Calculations on 2H delafossite AlAuO2 with PBEsol+D3(BJ) yield a volume of 11.0 Å³ per atom.

With BLYP, we obtain for nickel monosilicide (F-43m, #216) a volume of 17.9 Å³ per atom. Measurements on NiSi (Pnma) find a volume of 12.15 Å³/atom (diffraction).

With PBEsol, we obtain for the barium zirconium hafnium oxide Ba2ZrHfO6 (P4/mmm, #123) (under an applied pressure of 8 GPa) a volume of 13.9 Å³ per atom.

Calculations on hafnium disilicide (P6/mmm, #191) with PET-MAD-S 1.6 (machine-learned potential) yield a volume of 16.0 Å³ per atom. As measured, HfSi2 (Cmcm) has a volume of 16.23 Å³/atom (diffraction).

Calculations on the strontium calcium zirconium oxide SrCaZr2O6 (Imm2, #44) with r2SCAN yield a volume of 13.6 Å³ per atom.

Calculations on W2SeTe3 (P3m1, #156) with LDA yield a volume of 23.0 Å³ per atom.

Calculations on SnGe4SeTe4 (R3m) with PBEsol yield a volume of 26.3 Å³ per atom.

Calculations on rutile tin(IV) oxide (P42/mnm, #136) with PBEsol yield a volume of 12.7 Å³ per atom. When SnO2 (P42/mnm) is measured, the volume is 11.92 Å³/atom (diffraction).

Calculations on Hg4Se3Te (Cm, #8) with PBEsol yield a volume of 29.3 Å³ per atom.

Calculations on rutile hafnium dioxide with CHGNet 0.3.0 (machine-learned potential) yield a volume of 12.7 Å³ per atom. As measured, HfO2 (P21/c) has a volume of 11.53 Å³/atom (diffraction).

Calculations on Sn2GeC (Cm, #8) with PBEsol yield a volume of 18.7 Å³ per atom.

Calculations on CuGaSSe (Cc) with PBE yield a volume of 21.1 Å³ per atom.

With SevenNet-0 (machine-learned potential), we obtain for intermetallic TiAl4 (R-3m, #166) a volume of 16.4 Å³ per atom.

Calculations on Bi3SbSe3Te3 (Cm) (+3% biaxial strain in the (001) plane) with r2SCAN yield a volume of 34.1 Å³ per atom.

With PBEsol, we obtain for AgAu2Bi (F-43m) a volume of 20.0 Å³ per atom.

With PBE, we obtain for Mg2SnS4 (Pnma) (+2.4% uniaxial strain along [010]) a volume of 22.5 Å³ per atom.

Calculations on Li2CuCl3 (P-3m1) (at 3 GPa) with PW91 yield a volume of 15.9 Å³ per atom.

Calculations on intermetallic SrCaCd4Bi4 (P2/m, #10) with SevenNet-l3i5 (machine-learned potential) yield a volume of 32.9 Å³ per atom.

Calculations on CdBaSbF (P4/nmm, #129) with PET-MAD-S 1.6 (machine-learned potential) yield a volume of 25.9 Å³ per atom. When it is measured, the volume is 25.53 Å³/atom (200 K, diffraction).

Calculations on the indium gallium phosphide InGaP2 (Cm, #8) (ε_biax = -1% in the (001) plane) with PBEsol yield a volume of 22.3 Å³ per atom.

Calculations on T1-phase NaNbO3 (Cmcm) (-1.5% biaxial strain in the (001) plane) with SevenNet-0 (machine-learned potential) yield a volume of 12.1 Å³ per atom. Experiment gives unstrained NaNbO3 (Pbcm) a volume of 11.88 Å³/atom (diffraction).

Calculations on the sodium bismuth telluride NaBiTe2 (P4/mmm, #123) with PET-OMat-S (machine-learned potential) yield a volume of 32.2 Å³ per atom.

With PBEsol, we obtain for beta-Y2Si2O7 (C2/m) (-0.75% biaxial strain in the (100) plane) a volume of 12.8 Å³ per atom. In experiments on unstrained Y2Si2O7 (C2/m), the volume is 12.92 Å³/atom (280 K, diffraction).

With PBEsol, we obtain for zinc tin nitride (R3m, #160) (ε_biax = -2% in the (0001) plane) a volume of 13.2 Å³ per atom.

Calculations on In2PSb (P4/mmm, #123) with PBE yield a volume of 25.7 Å³ per atom.

Calculations on AlBN2 (Cm, #8) (ε_biax = +1.6% in the (100) plane) with PBEsol yield a volume of 9.2 Å³ per atom.

Calculations on Hf3TiS8 (P-4m2) with SevenNet-l3i5 (machine-learned potential) yield a volume of 20.2 Å³ per atom.

Calculations on the magnesium zinc oxide MgZnO2 (R-3m, #166) (ε_biax = +0.8% in the (0001) plane) with PBE+D3 yield a volume of 9.9 Å³ per atom.

With WC, we obtain for the titanium zirconium oxide TiZrO4 (P-4m2, #115) (under an applied pressure of 3 GPa) a volume of 10.3 Å³ per atom.

Calculations on beta-germanium(II) telluride with PET-OMat-S (machine-learned potential) yield a volume of 27.0 Å³ per atom. In experiments on it, the volume is 27.27 Å³/atom (diffraction).

Calculations on the scandium gallium aluminum selenide Sc2GaAlSe6 (R3, #146) with PBEsol yield a volume of 22.7 Å³ per atom.

Calculations on Nb2CN (P4/mmm, #123) (ε_biax = +1% in the (001) plane) with SCAN yield a volume of 11.3 Å³ per atom.